| compound | symmetry | case | functional | remark | result | lab value |
|---|---|---|---|---|---|---|
| Na₂S | #194 | - | PBE0 | - | calculated energy gap 3.36 eV | - |
| MnP-type FeAs | #62 | - | PBEsol | - | a-axis length 5.383 Å; lattice constant b 3.219 Å; cell length c 5.961 Å; ρ 8.410 g/cm3; average nearest-neighbour interatomic distance 2.304 Å | a = 5.439, b = 3.373, c = 6.026 Å (orthorhombic MnP-type, 300 K, powder XRD, on the paper's own axes), density 7.85 g/cm³ (300 K) |
| RhGe | #221 | strained +4.5% in shear between [110] and [001] | SCAN | - | mean density of states in a window of roughly ±0.2 eV centred on EF 1.054 states/eV per atom; Fermi-surface average of vF 3.755 10⁵ m/s; E_strain 4.110 meV/atom; shear stress τ 2.013 GPa | - |
| VRe3P4 | Pmm2 | - | PBE | - | ρ 10.90 g/cm3; average nearest-neighbour interatomic distance 2.400 Å; a-axis length 3.236 Å; lattice constant b 6.150 Å; cell length c 5.614 Å; average of the 6 shortest interatomic distances from the Re site 2.434 Å | - |
| TiAgAl₂ | #123 | under an applied pressure of 3 GPa | PBE | - | lowest optical-branch frequency at the BZ center (negative for an imaginary mode) 150.3 cm⁻¹ | - |
| Sr₂SnFeO₆ | #225 | - | r²SCAN | doubtful | volume 12.4 Å^3/atom | - |
| Ge₁₁Si | #8 | - | PBE | - | lowest optical-branch frequency at the BZ center (negative for an imaginary mode) 56.01 cm⁻¹ | - |
| Ba₄GeSeTe₄ | #160 | - | PW91 | - | average electron effective mass 0.35 m_0 | - |